DFT results

1. Ta2S5 (C2/m): DFT-PBE volume 31.1 Å³ per atom
2. MnHgSeTe (P3m1): DFT (LDA) volume 27.7 Å³ per atom
3. Na4BaGdSi8 (Ima2): PBE+U volume 24.2 Å³ per atom
4. Ge2As2Te5 (P-3m1), (0001) plane strained biaxially by +1.6%: rev-vdW-DF2 volume 28.0 Å³ per atom
5. PbBaPI (Pmm2): vdW-DF-cx volume 46.5 Å³ per atom
6. Ti2HfPb3O9 (Cmmm), pressure: 8 GPa: BLYP volume 13.0 Å³ per atom
7. MoAsI (R3m): PBE+D3(BJ) volume 21.2 Å³ per atom
8. NbRuB (P-62m): PET-OMat-S (machine-learned potential) volume 12.4 Å³ per atom
9. Ta3VO10 (Amm2): DFT-r2SCAN volume 16.3 Å³ per atom
10. MnCr3Te4 (P2/m): DFT-PBEsol volume 21.3 Å³ per atom
11. Fe (Fm-3m): DFT-PBEsol volume 9.9 Å³ per atom [observed: volume 11.58 Å³/atom (diffraction)]
12. Al4Sb3P (Amm2), Ima2 order: SevenNet-0 (machine-learned potential) volume 27.4 Å³ per atom